Simulation summary

According to SOGGA, ZrVCu2Pb4 (space group P4mm) has a calculated band gap of 0.00 eV.
At the MS1 level, hexagonal Ga2ZnMg6 (space group P-62m, No. 189) shows a calculated band gap of 0.00 eV.
At the DFT-PBEsol level, cubic Ni4HfMg (space group F-43m, No. 216) (-3.6% biaxial (001) strain at constant perpendicular cell length) shows a calculated band gap of 0.00 eV.
According to DFT-HSE06, orthorhombic ordered PbSnSe0.5S1.5 (space group Cmmm, No. 65) (under uniaxial strain of +1% in the [001] direction) has a calculated band gap of 0.00 eV.
According to HISS, orthorhombic Pt4Zr2HfGe4 (space group Immm, No. 71) has a calculated band gap of 0.00 eV.
At the DFT-HSE06 level, monoclinic Ni5Co5Fe2 (space group C2/m, No. 12) shows a calculated band gap of 0.00 eV.
At the DFT-HSE06 level, trigonal AlCuNiTi (space group P-3m1, No. 164) shows a calculated band gap of 0.00 eV.
At the WC+SOC level, AuCu (space group Pm-3m) (on the lattice of PdCu) shows a calculated band gap of 0.00 eV.
According to DFT (LDA), tetragonal BiZn2I (space group P4/mmm, No. 123) has a calculated band gap of 0.00 eV.
At the DFT-HSE06 level, a sheet of YTeCl shows a calculated band gap of 2.67 eV.
At the DFT-HSE06 level, AlBNSb (space group P3m1) shows a calculated band gap of 0.00 eV.
At the SOGGA level, trigonal Al2FeV3C2 (space group P3m1, No. 156) (under biaxial strain of -2% in the (0001) plane) shows a calculated band gap of 0.00 eV.
According to rev-vdW-DF2+SOC, trigonal MnN2Se2 (space group P-3m1, No. 164) has a calculated band gap of 0.00 eV.
According to DFT-HSE06, wolframite-type MoNiO4 (external pressure of 5 GPa) has a calculated band gap of 2.98 eV. As measured, MoNiO4 (P2/c) at ambient pressure has a band gap of 1.7 eV (polycrystal, 295 K, optical reflectance edge).
At the B3LYP level, monoclinic Hf2K2O5 (space group C2/m, No. 12) shows a calculated band gap of 5.50 eV.
At the B1WC level, orthorhombic ordered Cd0.25Hg0.75Se0.5Te0.5 (space group Cmm2, No. 35) (cell parameters taken from MgHg3Se2Te2) (remark: doubtful: the k-mesh, or the interpolation on it, may be too coarse) shows a calculated band gap of 0.41 eV.
At the DD-r2SCANH level, triclinic C5H9NO6S (space group P-1, No. 2) (+3% [001] uniaxial strain, lateral dimensions fixed) shows a calculated band gap of 6.99 eV.
According to optB88-vdW, orthorhombic InMgAg2Sr12 (space group Cmmm, No. 65) has a calculated band gap of 0.00 eV.
At the r2SCANh level, KAuCdS2 (space group P2/c) (+0.5% uniaxial strain along [100]) shows a calculated band gap of 2.94 eV.
At the DFT-HSE06 level, tetragonal Sn2TeO5 (space group P-421c, No. 114) shows a calculated band gap of 1.97 eV.
According to DFT (LDA), tetragonal Sn2In2Ag3 (space group I4mm, No. 107) (under biaxial strain of +1% in the (001) plane) has a calculated band gap of 0.00 eV.
At the rVV10 level, monoclinic GeH3BCl5PPb (space group P21/m, No. 11) (external pressure of 1 GPa) shows a calculated band gap of 0.66 eV.
According to DFT-r2SCAN, hexagonal Bi2Si3O9 (space group P63/m, No. 176) (under uniaxial strain of -2.4% in the [1-100] direction) has a calculated band gap of 4.16 eV.
At the rVV10 level, monoclinic C6H8I2N2Ni (space group P2/c, No. 13) shows a calculated band gap of 0.71 eV.